DFT results

Compound & Symmetry & System & experiment & Theory & Remark & Result \\
\hline
Ge$_2$HfN$_2$Zr$_3$ & P3m1, #156 & - & - & optB88-vdW & - & density of states within about 0.2 eV of the Fermi level 0.421 states/eV per atom \\
F$_6$LiTlZr & P312, #149 & - & - & HSE06 & - & volume 17.8 Å³ per atom \\
Ag2ZnSnS4 & I-42m & - & - & RS-DDH & - & calculated band gap 1.44 eV \\
AlMgPdPt & F$\bar{4}$3m, #216 & - & - & SCAN+rVV10 & - & volume 14.3 Å³ per atom \\
SrCaI4 & P2/m & -2% biaxial strain in the (100) plane & - & SevenNet-0+D3(BJ) (machine-learned potential) & without LO-TO splitting & highest zone-center phonon 161 cm⁻¹ \\
Na2Ag2ThS4 & C2/m & - & - & r2SCAN & - & static dielectric constant 16.1 \\
CuTe2 & Pnnm & - & CuTe2 (Pa-3): band gap = 0 eV (a metal, no gap) & HSE06 & - & calculated band gap 0.00 eV \\
GaIn$_2$ & C2/m, #12 & fixed In$_2$Sn cell & - & SG4 & doubtful & density of states within about 0.2 eV of the Fermi level 0.479 states/eV per atom \\
tetragonal SiS2 & I-42d & -0.5% uniaxial strain along [100] & unstrained SiS2 (I-42d): a = 5.42, c = 8.718 Å (X-ray diffraction); unstrained SiS2 (orthorhombic, Ibam): density = 2.04 g/cm³ & r2SCAN & - & lattice constant c 8.727 Å; density 2.299 g/cm³; mean distance to the nearest neighbour 2.135 Å; shortest distance from Si to its first shell of neighbours 2.135 Å; longest distance from Si to its first shell of neighbours 2.136 Å; mean transverse strain 0.082 % \\
AlMg$_2$Zn$_3$ & R$\bar{3}$m, #166 & - & - & PBEsol & - & elastic constant C33 105.7 GPa; elastic constant C44 21.04 GPa; Poisson's ratio (Hill average) 0.350; longitudinal speed of sound in a polycrystal 4.659 km/s; transverse speed of sound in a polycrystal 2.239 km/s; elastic Debye temperature 293.7 K \\
CN$_2$NbTa$_5$ & P3m1, #156 & - & - & SCAN & - & volume 13.4 Å³ per atom \\
L12 Rh$_3$Zr & - & - & volume = 15.06 Å³/atom (diffraction) & SCAN & - & volume 15.1 Å³ per atom \\
BFSe & R3m, #160 & - & - & HSE06+BSE & - & binding energy of the lowest direct exciton 0.660 eV; energy of the lowest bright exciton 4.417 eV; refractive index at 589 nm with excitons 2.418 \\
AsB$_2$K$_6$PSb$_2$ & P1, #1 & - & - & HSE06 & - & calculated band gap 2.03 eV \\
Mg4Sc4CoNi & Cmmm & - & - & PBEsol & - & formation energy -0.21 eV per atom \\
Ba2SrCaO8 & Immm & - & - & SevenNet-0 (machine-learned potential) & doubtful: the cell and its end members may not have kept one structure & energy of mixing from BaSrO4 and BaCaO4 in the Cmmm structure -6.165 meV/atom \\
Sr2CdAsSb & Cmc21 & - & - & PBEsol & - & bulk modulus 40 GPa \\
AsGaIn$_3$PSb$_2$ & Cm, #8 & - & - & r2SCAN & - & highest zone-centre vibration of the computed cell 329.8 cm⁻¹; energy of mixing from In3GaAs2Sb2 and In3GaP2Sb2 in the Cm structure -0.762 meV/atom \\
CoNi$_7$ & Fm$\bar{3}$m, #225 & - & - & WC & doubtful & density of states within about 0.2 eV of the Fermi level 1.551 states/eV per atom \\
MgCdHg2Te4 & Cm & - & - & MGGAC & - & hole mass (harmonic mean over directions) 0.241 m_e \\
Ta3Pb & P4/mmm & - & - & RPA@r²SCAN & - & formation energy 0.14 eV per atom \\
IrPb & Cmcm & - & - & PBEsol & - & calculated band gap 0.00 eV \\
In3Al3Sb2As4 & P3m1 & at 3 GPa & - & PET-OMAD-S+D3(BJ) (machine-learned potential) & - & lowest optical phonon at the zone centre (negative if imaginary) 24.18 cm⁻¹ \\
RaMgPH & P3m1 & -1% biaxial strain in the (0001) plane & - & HSEsol & - & lowest optical phonon at the zone centre (negative if imaginary) 126.7 cm⁻¹ \\
BeSe & P4$_2$/mnm, #136 & under uniaxial strain of +1% in the [001] direction & - & GFN1-xTB (tight binding) & - & lowest optical phonon at the zone centre (negative if imaginary) 56.48 cm⁻¹ \\
As$_5$P$_3$ & P3m1, #156 & under uniaxial strain of +1% in the [11$\bar{2}$0] direction & - & r²SCAN+D3(BJ) & - & lattice constant a 6.953 Å; lattice constant c 4.429 Å; density 4.161 g/cm³; mean distance to the nearest neighbour 2.382 Å; shortest distance from As to its first shell of neighbours 2.364 Å; longest distance from As to its first shell of neighbours 2.475 Å \\
S$_3$Se$_2$Sn$_5$ & C2/m, #12 & - & - & r2SCAN & - & density 5.500 g/cm³; mean distance to the nearest neighbour 2.890 Å; lattice constant a 13.78 Å; lattice constant b 4.167 Å; lattice constant c 10.23 Å; β of the conventional cell 119.4 ° \\
RhPt3 & Pmmm & - & - & SCAN+rVV10 & - & volume 14.4 Å³ per atom \\
C$_2$TaZr & R3m, #160 & fixed TaNbC$_2$ cell & - & PBEsol & - & phonon-limited resistivity at 300 K 39.8 μΩ cm \\
HfNbSi & Ima2, #46 & - & - & HISS & - & calculated band gap 0.00 eV \\
Sc2HfO5 & Cmcm & - & - & r2SCAN & - & lowest optical phonon at the zone centre (negative if imaginary) 90.34 cm⁻¹; mean lattice thermal conductivity at 300 K 12.08 W/(m K); mean lattice thermal conductivity at 300 K with a single isotope of each element 12.11 W/(m K) \\
In₂GaAlSb₄ & #38 & - & - & HSE06 & - & calculated smallest direct gap 0.567 eV \\